DFT results

We ran PBE+D3(BJ) on monoclinic Cl₂N₂NbW in Cm, monoclinic (-1.2% (100) biaxial strain) and found that its volume is 15 Å³ per atom.

When a sheet of Mo3S4Se2 is calculated with GFN1-xTB (tight binding), the hole mass (harmonic mean over directions) is 1.360 m_e.

We ran GGA-PBEsol on trigonal B₂InN₂P in P3m1, trigonal and found that its lowest optical phonon at the zone centre (negative if imaginary) is 118.4 cm⁻¹.

When wurtzite indium monophosphide is calculated with revTPSS, the formation energy is -0.2 eV per atom. When InP (F-43m) is measured, the formation enthalpy is -75 kJ/mol, or -0.39 eV/atom (298 K, thermochemical tables).

When scheelite-type strontium tungsten oxide (at p = 2.5 GPa) is calculated with rev-vdW-DF2, the hole mass (harmonic mean over directions) is 2.348 m_e.

We ran WC on tetragonal scandium zinc silicide Sc₂ZnSi in P4/mmm, tetragonal (at p = 6 GPa) and found that its density of states within about 0.2 eV of the Fermi level is 0.621 states/eV per atom and its mean Fermi velocity is 2.951 10⁵ m/s.

We ran PBE+D3(BJ) on trigonal ordered Ta₀.₅Nb₀.₅SeTe in P3m1, trigonal and found that its density of states within about 0.2 eV of the Fermi level is 0.930 states/eV per atom.

We ran PBE+D3(BJ) on W3MoTe8 in Pm (+1% biaxial strain in the (001) plane) and found that its volume is 25 Å³ per atom.